First-principles data

When Ga3AlB4N8 in Pm is calculated with sX-LDA, the calculated maximum gap around the Fermi energy is 1.528 eV and the calculated highest occupied to lowest unoccupied eigenvalue gap is 1.528 eV. We ran r²SCAN-L on a neutral native cesium interstitial (Cs_i) in Cs5HF4 in I4/m (calculated in a cell of 30 atoms) and found that its net spin magnetic moment per cell is 1 μB and its largest local magnetic moment (spin contribution) is 0.042 μB. When a substitutional bromine impurity at the sulfur site (Br_S) in orthorhombic silicon disulfide (1 in every 32 substituted) is calculated with rVV10, the calculated maximum gap around the Fermi energy is 1.946 eV and the calculated highest occupied to lowest unoccupied eigenvalue gap is 0.180 eV. When a substitutional molybdenum impurity at the aluminum site (Mo_Al) in titanium aluminum carbide Ti3AlC in R-3m (1 in every 7 substituted) is calculated with GGA-PBEsol, the electronic density of states near the Fermi level (within about 0.4 eV) is 0.609 states/eV per atom. When a (10-10) film of GdPdSb (about 8 Å thick) is calculated with PBEsol+U+SOC, the electronic density of states near the Fermi level (within about 0.2 eV) is 0.302 states/eV per atom, the largest local magnetic moment (spin contribution) is 6.888 μB and the magnitude of the largest atomic orbital magnetic moment is 0.006 μB. When Pt7AlGe2 in I4/mmm is calculated with r²SCAN, the electronic density of states near the Fermi level (within about 0.4 eV) is 0.402 states/eV per atom. When the (100) surface of Ta7Mo intermetallic in I4/mmm (11.5 Å thick layer) is calculated with TM, the electronic density of states near the Fermi level (within about 0.2 eV) is 1.230 states/eV per atom. When a two-dimensional structure of Te2SeO7 in Pmn21 (thickness of 2 layers) is calculated with HSE06+D3(BJ), the IP is 9.1 eV. When VCo3Ni2 in C2/m is calculated with r²SCAN (remark: doubtful), the average volume per atom is 11 Å³ per atom. When the (010) surface of SrTeO4 (strontium tellurate) in P2/c (18.1 Å thick layer) is calculated with rev-vdW-DF2, the IP is 5.6 eV. We ran GAM on a sheet of HfZr3Se8 in R-3m (2 layers) and found that its hole conductivity effective mass (directional harmonic mean) is 0.189 m_e. When the (010) surface of Zr5FePt2 in Pbam (10.3 Å film) is calculated with r²SCAN+rVV10, the E_surf is 2.0 J m⁻². When a two-dimensional structure of tin telluride Sn2Te3 in R-3m (thickness of 3 layers) is calculated with LDA, the WF is 5.0 eV. We ran r²SCAN+SOC on the (100) surface of hafnium zirconium nitride HfZr5N5 in C2/m (14.5 Å thick layer) and found that its WF is 2.9 eV. When a substitutional fluorine impurity at the oxygen site (F_O) in EuMoO4 (europium(II) molybdate) in C2/c (1 in every 16 substituted) is calculated with GGA-PBEsol, the net spin magnetic moment per cell is 29 μB and the largest local magnetic moment (spin contribution) is 6.498 μB. When a substitutional nitrogen impurity at the oxygen site (N_O) (site 2 of 6) in magnesium scandium tantalum oxide MgScTaO5 in Amm2 (1 in every 30 substituted) is calculated with HSE, the substitutional energy is 5.4 eV. We ran r²SCAN+rVV10 on the lanthanum iridium cobalt oxide LaIrCoO6 in P312 and found that its net magnetic moment μ is 0.3 μB/atom. When HfGa2 in Cmmm is calculated with GGA-PBEsol, the ΔHf is -0.5 eV per atom. We ran r²SCAN+D3(BJ) on neutral sulfur on the selenium site (S_Se) (site 4 of 4) in W3VS4Se4 in Cm (24-site supercell, all Δμ = 0 relative to the elemental phases) and found that its energy of formation is -0.5 eV. When the (110) surface of YAgCu intermetallic in I4mm (10.0 Å thick layer) is calculated with HSE, the electronic density of states near the Fermi level (within about 0.2 eV) is 0.379 states/eV per atom. We ran GAM on Pd substituting for Ag (site 1 of 3) in Ag5Cu2 in R-3m (1 in 20) and found that its substitutional energy is -0.4 eV. When the (11-20) surface of SrMgPd2 in R-3m (9.0 Å film) is calculated with N12, the WF is 3.2 eV. When the (100) surface of barium tin fluoride Ba4SnF10 in I4/m (9.6 Å thick layer) is calculated with vdW-DF-cx, the IP is 3.7 eV. When a neutral nitrogen vacancy defect (Vac_N) (site 3 of 3) in Ga5AlN5As in P3 (36-site supercell, all Δμ = 0 relative to the elemental phases) is calculated with rMS-RPBEl (remark: doubtful: the cell isn't fully relaxed), the energy of formation is 2.4 eV. When the (100) surface of Sc2AgGa2 intermetallic in P4/mbm (13.4 Å thick layer) is calculated with GGA-PBEsol, the calculated band gap is 0.0 eV. We ran GGA-PBEsol on a substitutional tungsten impurity at the iodine site (W_I) (site 2 of 4) in NaAuI4O12 in P1 (1 in every 8 substituted) (remark: doubtful) and found that its calculated maximum gap around the Fermi energy is 1.656 eV. Experiment gives undoped NaAuI4O12 (P1) a band gap of 2.6 eV. We ran r²SCAN on a substitutional arsenic impurity at the antimony site (As_Sb) (site 3 of 4) in HgGa4Sb4Te in R3m (1 in every 16 substituted) and found that its unit-cell parameter a is 4.362 Å, its c-axis length is 54.06 Å, its mean dopant–neighbour distance over the 4 closest atoms is 2.537 Å and its lattice volume change on a per-atom basis is -1.062 %. When a neutral S-on-In antisite (site 1 of 3) in In3Ga5Se6S2 in P3m1 (48-atom cell) is calculated with HSE06+D3(BJ), the calculated maximum gap around the Fermi energy is 0.909 eV and the calculated highest occupied to lowest unoccupied eigenvalue gap is 0.000 eV. We ran HISS on BaSr2CrF8 in P-1 and found that its average electron effective mass is 0.62 m_e. We ran GGA-PBEsol on neutral palladium on the tantalum site (Pd_Ta) in TaNb6Pd intermetallic in I4/mmm (32-site supercell, all Δμ = 0 relative to the elemental phases) and found that its energy of formation is -0.5 eV. We ran r²SCAN on a substitutional silicon impurity at the phosphorus site (Si_P) in sodium indium phosphide NaInP in C2/m (1 in every 12 substituted) (remark: doubtful) and found that its substitutional energy is 1.7 eV. We ran r²SCAN on Sn6Si3Ge in Cm and found that its ΔHf is 0.1 eV per atom.